DFT results

GdRh2 (Fd-3m) by AM05 => energy of formation -0.69 eV/atom; vs lab value: formation enthalpy = -196.2 kJ/mol (powder, direct synthesis calorimetry)
CaTe₂O₅ (P2₁/c) by PBE0 => calculated least direct gap 5.70 eV
PbVO₂(SeO₃)F (Pbca) by PBE+U => energy of formation -1.92 eV/atom
austenitic Ni₂MnGa by r²SCAN+rVV10 => spin moment of Ni 0.55 μB, spin moment of Mn 3.63 μB; vs lab value: ordered moment = 0.24 μB (L2_1, for Ni, extrapolated to 0 K by fit, polarised neutron scattering), ordered moment = 3.86 μB (L2_1, for Mn)
T1-pentamolybdenum trisilicide by rVV10 => volume 14.7 Å³/atom; vs lab value: volume = 14.17 Å³/atom (diffraction)
K₂AgVS₄ (Fddd) by BLYP => calculated least direct gap 1.40 eV
alpha-dysprosium by revPBE (remark: 4f moments left out) => net moment 0.00 μB/atom; vs lab value: saturation moment per atom = 10.2 μB (extrapolated to 0 K)
tetragonal bismuth chloride oxide by r²SCAN0 => calculated least direct gap 5.16 eV; vs lab value: smallest direct gap = 3.5 eV (298 K, optical absorption)
tetragonal magnesium hydride by RPBE => lattice constant a 4.574 Å, lattice constant c 3.038 Å; vs lab value: a = 4.517, c = 3.02 Å (tetragonal)
Cs₂Cd₃Te₄ (Ibam), based on the r²SCAN-rVV10 crystal structure by DD-RSH-CAM with spin-orbit coupling => calculated band gap 2.80 eV; vs lab value: band gap = 2.45 eV (single crystal, direct, undoped)
BeAl2O4 (Pnma) by HSEsol => static permittivity 8.6; vs lab value: static permittivity = 8.93 (chrysoberyl)
CeNi₂Al₃ (P6/mmm) by PBE => volume 16.3 Å³/atom